1. GaBAsSb in R3m, rhombohedral: r²SCAN+rVV10 volume 19.7 Å³ per atom
2. ordered In0.25Al0.75P0.5As0.5 in R3m, rhombohedral, biaxially strained by -2.25% in the (0001) plane, cell otherwise fixed: DFT-PBEsol hole mass (harmonic mean over directions) 0.289 m_e, energy relative to the unstrained cell 13.88 meV/atom, mean in-plane stress, positive in tension -4.496 GPa
3. shandite-type Ni3Sn2S2 in R-3m, rhombohedral: DFT (r2SCAN) volume 16.3 Å³ per atom [experiment: volume = 16.25 Å³/atom (diffraction)]
4. InGaScAlO6 in R3: DFT (r2SCAN) calculated band gap 3.83 eV
5. Ti in Im-3m: AM05 calculated band gap 0.00 eV [experiment: band gap = 0 eV (β (bcc), metallic, no gap)]
6. ordered Ga0.5Al0.5N in P3m1, trigonal, biaxially strained by -0.75% in the (11-20) plane: DFT-PBE lowest optical phonon at the zone centre (negative if imaginary) 181.4 cm⁻¹, mean electronic relative permittivity 5.120, long-wavelength refractive index (mean over directions) 2.263 [experiment: Ga0.5Al0.5N (alloy, P63mc): electronic permittivity = 4.4 (film, in the basal plane, infrared ellipsometry)]
7. Al4Zr2C5 in R-3m, +1.5% biaxial strain in the (0001) plane: DFT (LDA) density of states within about 0.4 eV of the Fermi level 0.168 states/eV per atom, energy relative to the unstrained cell 7.628 meV/atom, mean in-plane stress, positive in tension 6.921 GPa
8. Mo3Fe3Sn2 in Amm2, orthorhombic: MACE-MPA-0 (machine-learned potential) volume 15.6 Å³ per atom
9. K4HgP2 in R-3m, rhombohedral: DFT-PBEsol (remark: without LO-TO splitting) top optical phonon 329 cm⁻¹ [experiment: highest zone-centre phonon = 341 cm⁻¹ (powder, far-infrared absorption)]
10. CsRbSn2Cl6 in P4/mmm: DFT-PBEsol hole mass (harmonic mean over directions) 0.058 m_e
11. YSc4InN6 in Cm, monoclinic, +1.2% shear deformation between [010] and [001]: DFT (r2SCAN) static permittivity 51.8
12. LuGa2AlO6 in Cm: SevenNet-l3i5+D3(BJ) (machine-learned potential) (remark: doubtful: it relaxed to a cell whose proportions differ from the given one's by over 8%) volume 11.7 Å³ per atom
13. HfZrVS6 in P3m1, trigonal: PBE+D3(BJ) volume 19.9 Å³ per atom
14. ordered GaP0.5As0.25Sb0.25 in Pmm2, orthorhombic: SCAN (remark: doubtful: it includes the strain energy of another functional's geometry) energy of formation -0.31 eV per atom
15. ZrSi7C8 in Pm, monoclinic: DFT (r2SCAN) lowest optical phonon at the zone centre (negative if imaginary) 112.0 cm⁻¹, mean electronic relative permittivity 8.128, long-wavelength refractive index (mean over directions) 2.851
16. MnCoSn2O6 in R3, rhombohedral, biaxially strained by -3.6% in the (0001) plane, cell otherwise fixed: DFT-PBEsol net moment 0.19 μB per atom